Computed values

formula & symmetry & lab value & method & band gap E$_g$ including spin-orbit coupling (r2SCAN) [eV] \\
\hline
Sr$_2$SbI & R$\bar{3}$m, no. 166 & - & r²SCAN+SOC & 1.26 \\
Rb$_3$NbPoSe$_3$ & R3m, no. 160 & - & r²SCAN+SOC & 1.57 \\
Pb$_2$MgTeO$_6$ & R$\bar{3}$, no. 148 & - & r²SCAN+SOC & 3.22 \\
Cd$_3$GeO$_5$ & P4/nmm, no. 129 & - & r²SCAN+SOC & 1.02 \\
C$_{10}$H$_4$ClMnO$_4$S & P$\bar{1}$, no. 2 & - & r²SCAN+SOC & 2.27 \\
C10H26Cl2MgN6O8 & P-1 & - & r²SCAN+SOC & 3.66 \\
Cs3Cd2Br3Cl4 & Immm & - & r²SCAN+SOC & 2.48 \\
FrRbSb3 & Fmmm & - & r²SCAN+SOC & 0.23 \\
BaHgO$_2$ & P6$_3$22, no. 182 & - & r²SCAN+SOC & 2.77 \\
Li$_2$In$_2$GeS$_6$ & Cc, no. 9 & band gap = 3.45 eV & r²SCAN+SOC & 2.48 \\
RbCu$_2$VS$_4$ & Ama2, no. 40 & band gap = 1.45 eV (optical measurement) & r²SCAN+SOC & 1.27 \\
RbRh$_3$S$_5$ & C2/m, no. 12 & - & r²SCAN+SOC & 0.36 \\
Mg$_3$(PO$_4$)$_2$·8H$_2$O & C2/m, no. 12 & - & r²SCAN+SOC & 5.90 \\
SnP$_2$O$_6$ & P2$_1$/c, no. 14 & - & r²SCAN+SOC & 4.77 \\
RbAgMgS$_2$ & Cmme, no. 67 & - & r²SCAN+SOC & 2.67 \\
K$_2$PtU$_3$O$_{12}$ & R$\bar{3}$m, no. 166 & - & r²SCAN+SOC & 1.24 \\